First-principles data

PET-OMat-S (machine-learned potential) run on Ni5PdFe2 (space group I4/mmm) finished: volume = 12 Å³ per atom
r2SCAN run on tetragonal ordered Sr0.5Ca0.5ZrO3 (space group I-42m) finished: volume = 14 Å³ per atom
PET-MAD-S 1.6 (machine-learned potential) run on ZrV3C4 (space group R-3m) finished: volume = 10 Å³ per atom
r2SCAN run on rhombohedral Hf3N4 (hafnium nitride) (space group R-3m) finished: volume = 12 Å³ per atom [observed: Hf3N4 (I-43d): volume = 10.75 Å³/atom (diffraction)]